Calculated properties

Crystal & Space group & lab value & Method & Remark & Result \\
\hline
cesium osmium tungsten oxide CsOs$_3$W$_2$O$_{14}$ & R$\bar{3}$m, No. 166 & - & r2SCAN+U & the magnetic order is undecided & maximum local magnetic moment 0.64 μ_B; spontaneous magnetization 0.00 T; abs(P(E$_F$)) 24 % \\
NaLiTi2H2F12 & P1 & - & r2SCAN0 & - & total magnetic moment per atom 0.00 μB per atom \\
lithium tin vanadium oxide Li$_2$SnV$_2$O$_6$ & Pnma, No. 62 & - & r2SCAN+U & - & maximum local magnetic moment 1.52 μ_B; spontaneous magnetization 0.00 T; ferromagnetic stabilization energy relative to the lowest competing magnetic order -34 meV per magnetic atom \\
iron molybdenum oxide Fe$_2$MoO$_6$ & Pbcn, No. 60 & - & r2SCAN+U & - & formation energy from the elements -1.73 eV atom⁻¹ \\
LaCu5Si & P21/c & - & r²SCAN & - & mean atomic volume 15.0 Å³/atom \\
NiTiC$_{12}$F$_6$ & P$\bar{3}$, No. 147 & - & r2SCAN+rVV10 & - & formation energy from the elements -1.23 eV atom⁻¹ \\
sodium nickel oxide & C2/c, No. 15 & NaNiO2 (C2/m): volume 9.98 Å³/atom (diffraction) & r²SCAN & - & mean atomic volume 9.7 Å³/atom \\
IrPtInSb & Pmn21 & - & r²SCAN & - & computed band gap E$_g$ 0.00 eV \\
K$_2$Sr$_6$CrTi$_4$Os$_3$O$_{24}$ & R$\bar{3}$m, No. 166 & - & r2SCAN+U & - & compression modulus 188 GPa \\
Sc$_3$Co$_2$Pd$_4$Sn$_3$ intermetallic & I4/mmm, No. 139 & - & DFT-LDA & - & compression modulus 159 GPa \\
trivanadium tetrasulfide & Pnnm, No. 58 & - & r²SCAN & - & maximum local magnetic moment 2.03 μ_B; spontaneous magnetization 0.00 T; ferromagnetic stabilization energy relative to the lowest competing magnetic order -108 meV per magnetic atom \\
zinc-blende MnSe & F-43m & volume 24.64 Å³/atom (diffraction) & r2SCAN+rVV10 & - & mean atomic volume 24.5 Å³/atom \\
LuIrO4 & P21/c & - & HSE & - & formation energy from the elements -1.89 eV atom⁻¹ \\
Co15Ni2Pd & P-62m & - & r²SCAN & - & mass density 9.36 g/cc; energy relative to the most stable decomposition products 40 meV per atom; DOS(E$_F$) 0.77 per eV per atom \\
molybdenum nickel silicide MoNi$_2$Si$_2$ & P2$_1$/m, No. 11 & - & r²SCAN & - & total magnetic moment per atom 0.00 μB per atom \\
Au2TiSi & Pmmm & - & r²SCAN & - & mean atomic volume 16.4 Å³/atom \\